Computed values

## CdZn2O3 (space group I-4m2), (100) surface, 5.0 Å film
HSE results
theoretical E$_{gap}$: 2.2 eV

## hexagonal AgCuGa (space group P$\bar{6}$m2, No. 187), neutral B$_{\mathrm{i}}$ center, relative to the pure elements, supercell of 36 atoms
HSE results
remark: doubtful: it includes the strain energy of another functional's geometry
formation enthalpy: 2.7 eV

## rhombohedral Al$_4$CoRhRu$_2$ (space group R3m, No. 160), Fe$_{\mathrm{Ru}}$ center (8-fold site), 1/8 substitution
GGA-PBEsol results
DOS near E$_F$ (about ±0.4 eV): 0.579 states/eV per atom
spin polarization P close to the Fermi level: -14.19 %
largest atomic spin magnetic moment: 0.941 μ_B

## hexagonal C$_2$HfTi$_3$ (space group P6$_3$/mmc, No. 194), neutral Hf$_{\mathrm{Ti}}$ center (3-fold site), relative to the pure elements, supercell of 48 atoms
PET-OMAD-S (machine-learned potential) results
formation enthalpy: 0.2 eV

## CaIr2SiGe (space group I4mm), neutral Ca vacancy, 25-atom cell
vdW-DF-cx results
DOS near E$_F$ (about ±0.4 eV): 0.340 states/eV per atom

## tetragonal Cu$_2$Sc$_2$Zn (space group P4/mbm, No. 127), (100) slab, slab thickness = 3.5 Å
r²SCAN results
mean nearest-neighbor separation: 2.590 angstrom
film thickness (nucleus to nucleus): 1.973 angstrom
minimum nearest-neighbour distance: 2.579 angstrom

## orthorhombic Br$_4$Li$_2$Mn (space group Cmmm, No. 65), Cd$_{\mathrm{Li}}$ center, 1/8 substitution
r²SCAN+rVV10 results
largest atomic spin magnetic moment: 4.590 μ_B

## monoclinic TaTe$_3$ (space group P2$_1$/m, No. 11), neutral Va$_{\mathrm{Te}}$ center (site 5 of 6), 32-atom supercell
r²SCAN+D3(BJ) results
remark: doubtful: the moment doesn't fit the electron count, so bands are partly filled on this k-mesh
total spin moment per cell: 1.292 μ_B
largest atomic spin magnetic moment: 0.316 μ_B

## rhombohedral NaSe$_2$Sm (space group R$\bar{3}$m, No. 166)
GAM results
magnetization M: 1.2 μ_B/atom

## rhombohedral Al$_5$Mo (space group R$\bar{3}$c, No. 167)
r²SCAN results
DOS near E$_F$ (about ±0.4 eV): 0.243 states/eV per atom

## orthorhombic Ag$_7$Au$_5$ (space group Pmm2, No. 25)
HSE results
DOS near E$_F$ (about ±0.4 eV): 0.228 states/eV per atom

## monoclinic Pt$_3$SSe$_3$Te$_2$ (space group Cm, No. 8), Br$_{\mathrm{Te}}$ center (site 2 of 2), 1/12 substitution
rev-vdW-DF2 results
remark: doubtful: it includes the strain energy of another functional's geometry
substitutional energy: 0.1 eV

## trigonal lanthanum lutetium oxide (space group P3m1, No. 156), (11$\bar{2}$0) slab, slab thickness = 3.7 Å
HSE06@PBE results
ionisation energy: 5.7 eV

## trigonal Co$_8$IrNi$_3$ (space group P3m1, No. 156), Mn$_{\mathrm{Ni}}$ center (site 3 of 3), dopant: Mn, 11.1%
GGA-PBEsol results
DOS near E$_F$ (about ±0.4 eV): 1.123 states/eV per atom
spin polarization P close to the Fermi level: -36.63 %
total spin moment per cell: 47.45 μ_B
largest atomic spin magnetic moment: 2.934 μ_B

## monoclinic ruthenium tetraphosphide, (010) slab, slab thickness = 9.3 Å
HSE results
theoretical smallest valence-to-conduction band gap at the same k-point: 1.217 eV
measured: bulk RuP4 (r, CdP4 type, P21/c): band gap 0.38 eV (powder, 300 to 500 K, thermal gap, twice the resistivity activation energy, resistivity vs temperature)

## double perovskite CeIrO$_6$Sr$_2$, (010) slab, slab thickness = 5.8 Å
HSE results
theoretical E$_{gap}$: 1.6 eV
measured: bulk CeIrO6Sr2 (P21/c): band gap 0.3 eV (activation fit to high-temperature resistivity)

## hexagonal FeSn$_2$Y$_6$ (space group P$\bar{6}$2m, No. 189)
PBEsol+SOC results
magnetization M: 0.0 μ_B/atom

## TlAuI6 (space group C2/m)
r²SCAN results
electron effective mass: 0.32 m_0

## TaTi6Nb5Al12 (space group I4mm)
GGA-PBEsol results
ΔH$_f$: -0.3 eV atom⁻¹

## triclinic Cd$_2$Cu$_4$GeSe$_4$SiTe$_4$ (space group P1, No. 1)
HSE results
atomic volume: 26 A^3/atom

## orthorhombic BaSr$_2$Zn$_4$ (space group Immm, No. 71), (100) slab, slab thickness = 11.0 Å
r²SCAN results
work function φ: 2.9 eV

## trigonal GaIr$_3$Sc$_2$ (space group P$\bar{3}$m1, No. 164), (10$\bar{1}$0) slab, slab thickness = 11.5 Å
r²SCAN results
work function φ: 4.0 eV

## hexagonal C$_6$Ca (space group P6$_3$/mmc, No. 194)
GGA-PBEsol results
bulk modulus B: 164 GPa
measured: C6Ca (rhombohedral, R-3m): bulk modulus 119 GPa (300 K, synchrotron x-ray diffraction in diamond-anvil cell)

## tetragonal Al$_2$AsGaP$_2$ (space group I$\bar{4}$m2, No. 119)
GGA-PBEsol results
bulk modulus B: 81 GPa

## chalcopyrite AGSe (space group I$\bar{4}$2d, No. 122), Fe$_{\mathrm{Ga}}$ center, dopant: Fe, 10%
GGA-PBEsol results
total spin moment per cell: 4.968 μ_B
largest atomic spin magnetic moment: 3.369 μ_B

## Mn3B4 (space group Immm)
GGA-PBEsol results
magnetization M: 0.7 μ_B/atom

## La2Rh4NiAs3 (space group C222), Ru substituting for Rh (site 2 of 3), 1 in 12
GGA-PBEsol results
remark: doubtful: it relaxed to a cell whose proportions differ from the given one's by over 8%
substitutional energy: 0.4 eV

## monoclinic Co$_3$Ru$_2$ (space group C2/m, No. 12)
r²SCAN results
ΔH$_f$: 0.2 eV atom⁻¹

## trigonal AlGeTe$_3$ (space group P$\bar{3}$1m, No. 162), 2D form, layer count 2
r²SCAN results
hole effective mass m$_h$* harmonically averaged over directions: 0.232 m_0

## Sc2PdAu (space group P4/mmm), (110) surface, 7.0 Å film
r²SCAN+SOC results
work function φ: 3.5 eV

## AlB2-type MgB2 (space group P6/mmm), Nb substituting for Mg, 25% Nb
PBEsol+SOC results
DOS near E$_F$ (about ±0.4 eV): 0.287 states/eV per atom

## hexagonal Au$_3$BaGa$_2$ (space group P6/mmm, No. 191)
r²SCAN results
unit-cell parameter a: 6.220 angstrom
unit-cell parameter c: 3.902 angstrom